Calculated properties

Experimentally, Li3VO4 (Pmn21) has an optical gap of 3.87 eV (single crystal, UV-visible transmission edge). Li3VO4 (P-43m) was studied in DSH, where its calculated smallest direct gap equals 7.663 eV.
YPb2SbO6 (C2/m) (+1.5% shear strain between [001] and [010]) was studied in r2SCAN+SOC, where its calculated smallest direct gap equals 2.559 eV.
Within hybrid DFT (HSE06), KLaO2 (P63/mmc) is found to have a calculated smallest direct gap of 5.276 eV.
In experiments on SrO (phase not stated), the smallest direct gap is 5.79 eV (2 K, at X). SrO (P63/mmc) was studied in DFT (r2SCAN), where its calculated smallest direct gap equals 3.002 eV.
Within r2SCAN+rVV10, CaPbSeO₆ (P312) is found to have a calculated smallest direct gap of 2.250 eV.
Measurements on unstrained LiZnAs (F-43m) find a band gap of 1.51 eV (300 K, optical absorption edge). half-Heusler lithium zinc arsenide (F-43m) (uniaxial strain ε = +2% along [110]) was studied in DFT-LDA, where its calculated smallest direct gap equals 0.429 eV.
Experiment gives unstrained In2O3 (bixbyite, Ia-3) a band gap of 2.9 eV. Within r2SCAN+D3(BJ), bixbyite In2O3 (Ia-3) (-1.5% biaxial strain in the (111) plane) is found to have a calculated smallest direct gap of 1.733 eV.
AlBN₂ (Cm) (-0.5% equibiaxial strain in (100)) was studied in AK13, where its calculated smallest direct gap equals 4.492 eV.
Mg3Cd4S5Se2 (R3m) was studied in DFT (PBEsol), where its calculated smallest direct gap equals 1.471 eV.
Within DD-RSH-CAM, Cd₂MgHg₂ZnS₆ (Cm) (-3% equibiaxial strain in (001)) is found to have a calculated smallest direct gap of 2.271 eV.
Within DFT (r2SCAN), Na₆H₄IBr (C2/m) is found to have a calculated smallest direct gap of 3.323 eV.
GaBP2 (P3m1) was studied in revTPSS (remark: doubtful: the gap is so narrow that the bands may be crossed or inverted), where its calculated smallest direct gap equals 0.507 eV.
Within GW (G0W0 from PBEsol), CsRbLi₂Hg₂Se₄ (Cmm2) (in the unit cell of CsRbLi₂Hg₂Te₄) is found to have a calculated smallest direct gap of 3.167 eV.
Within hybrid DFT (HSE06), Cd2HgZnSe4 (Cm) (+0.8% biaxial strain in the (001) plane) is found to have a calculated smallest direct gap of 1.086 eV, an energy relative to the unstrained cell of 0.728 meV/atom and a mean in-plane stress, positive in tension of 0.528 GPa.
In experiments on Ga2Te5 (I4/m), the smallest direct gap is 1.36 eV (film, optical absorption corrected for scattering). Within DFT (PBEsol), digallium pentatelluride (Ga₂Te₅) (I4/m) (-2.4% equibiaxial strain in (001)) is found to have a calculated smallest direct gap of 0.519 eV.
ordered Mg₀.₅Cd₀.₅Te (P-4m2) was studied in hybrid DFT (HSE06), where its calculated smallest direct gap equals 2.302 eV.